According to HSE06 hybrid DFT, bixbyite Lu₂O₃ has a theoretical widest band gap in the vicinity of the Fermi level of 5.412 eV and a theoretical HOMO-LUMO energy gap ΔE_HL of 5.412 eV. As measured, it has a band gap of 5.5 eV (optical edge).
At the HSE06@PBE level, the neutral tellurium vacancy (site 2 of 2) in CdBe₃S₂Te₂ (R3m, No. 160) (32-atom cell) shows a theoretical widest band gap in the vicinity of the Fermi level of 0.695 eV and a theoretical HOMO-LUMO energy gap ΔE_HL of 0.695 eV.
At the HSE06@PBE level, Sn substituting for Si in diamond cubic Si (Fd-3m) (1 in 54) shows a theoretical widest band gap in the vicinity of the Fermi level of 1.201 eV and a theoretical HOMO-LUMO energy gap ΔE_HL of 1.201 eV. Experimentally, undoped Si (diamond cubic, Fd-3m) has a band gap of 1.1 eV.
According to PBE+D3(BJ), a sheet of GeS2 has a theoretical widest band gap in the vicinity of the Fermi level of 1.369 eV and a theoretical HOMO-LUMO energy gap ΔE_HL of 1.369 eV.